Calculated properties

SOGGA gives aluminium (Al) in #63 a volume per atom of 17.2 Å3/atom. When Al (Fm-3m) is measured, the volume is 16.60 Å³/atom (diffraction).